r²SCAN gives a neutral vacancy on the Mg sublattice (site 2 of 2) in Zn3CdMg2O6 [#146] (24-atom cell) a total magnetic moment per cell of 2 Bohr magnetons and a maximum local spin moment of 0.365 Bohr magnetons.

PW91 gives the (11-20) surface of TiSiC2 [#186] (6.4 Å film) a CBM depth below vacuum of 3.4 eV.

GGA-PBE gives N incorporated on the O sublattice (site 2 of 4) in monoclinic NbAlO4 (1 in 32) a cell length a of 12.23 Å, a length of lattice vector b of 3.801 Å, a c of 6.560 Å, an average bond length at the dopant site (4 nearest neighbors) of 2.074 Å and a relative change in volume per atom of 0.378 %.

HSE06@PBE gives the (100) surface of β-NaFeO2-type MgSiN2 (13.3 Å film) an E_vac − E_VBM of 5.7 eV.

SCAN gives ordered AlP0.25Sb0.75 [#8] a calculated largest gap near E_F of 0.758 eV and a calculated energy of the lowest unoccupied state relative to the highest occupied state of 0.758 eV.

GGA-PBEsol gives the (11-20) surface of Al2CTe [#160] (7.2 Å film) an avg. NN distance r_NN of 2.092 Å, a slab thickness d between the centres of the outermost atoms of 6.568 Å and a minimum atomic pair distance r_min of 1.860 Å.

GGA-PBE predicts that the (010) surface of TaNb [Cmmm] (18.6 Å film) has a D(E) averaged from about 0.2 eV below to about 0.2 eV above E_F of 1.256 states/eV per atom.

GGA-PBEsol gives the (11-20) surface of AuInTe2 [P3m1] (4.5 Å film) an avg. NN distance r_NN of 2.670 Å, a slab thickness d between the centres of the outermost atoms of 3.377 Å and a minimum atomic pair distance r_min of 2.604 Å.

r²SCAN gives VCsBr3 [#194] (remark: not the ground state) a maximum local spin moment of 2.576 Bohr magnetons. As measured, it has an ordered moment of 1.87 μB (for V, neutron diffraction).

PET-OMat-S (machine-learned potential) gives zincblende ScN a ΔE_f of -1.7 eV per atom. Experimentally, ScN (Fm-3m) has a formation enthalpy of -284.5 kJ/mol (single crystal, 298 K).

optB88-vdW gives a thin (110)-oriented layer of PdNi (about 8 Å thick ({100} on the underlying cubic axes), with Au for the outermost Ni) a total magnetic moment per atom of 0.3 μ_B/atom.

GGA-PBEsol predicts that the (100) surface of AlVLi2O4 [#59] (6.0 Å film) has a surface energy per unit area of 0.7 J m⁻².

GGA-PBE gives L10 GaMn [#123] a total magnetic moment per atom of 1.2 μ_B/atom.

PBE+D3 predicts that the (11-20) surface of wurtzite ZnS (3.8 Å film) (remark: doubtful: it includes the strain energy of another functional's geometry) has a surface energy per unit area of 0.7 J m⁻².

PBE+D3(BJ) predicts that the (110) surface of CaGeN2 [#122] (7.7 Å film) has a calculated direct band gap of 1.811 eV.

GGA-PBEsol gives Pt2Mo-type Ni2V (under -0.5% of biaxial strain in the (100) plane) a cell length a of 2.507 Å, a length of lattice vector b of 3.503 Å and a c of 7.466 Å. Experiment gives Ni2V (Immm) a = 2.559, b = 3.549, c = 7.641 Å (diffraction, on the paper's own axes).

rev-vdW-DF2 gives TaWS4 [Cm] a V/N of 18 Å3/atom.

vdW-DF-cx predicts that the (11-20) surface of AuPtBa2As2 [#187] (8.8 Å film) has a work function Φ of 3.2 eV.

r2SCAN+D3(BJ) gives WMo2Se3Te3 [#8] (remark: doubtful) an electron band mass of 0.58 m0.

PBE+D3(BJ) gives Sb substituting for Sn in TiSnS3Se [P3m1] (1 in 4) a cell length a of 3.561 Å, a c of 11.67 Å, an average bond length at the dopant site (6 nearest neighbors) of 2.594 Å and a relative change in volume per atom of 0.383 %.

PBE+D3(BJ) gives neutral antisite Ta on the Mo sublattice (site 2 of 2) in ReMo2TaS8 [#25] (24-atom cell, from the pure elements) an energy of formation of -0.5 eV.

GGA-PBEsol gives the (110) surface of OsCoSb4 [P2/m] (5.6 Å film) a work function Φ of 4.2 eV.

GGA-PBE predicts that alpha-Ge3N4 has a cell length a of 8.295 Å and a c of 5.999 Å. As measured, it has a = 8.202, c = 5.941 Å (powder).

LDA predicts that Tl substituting for Pb in SrPbNb2O6 [Fm-3m] (1 in 4) (remark: doubtful: it includes the strain energy of another functional's geometry) has a substitution energy E_sub of -1.0 eV.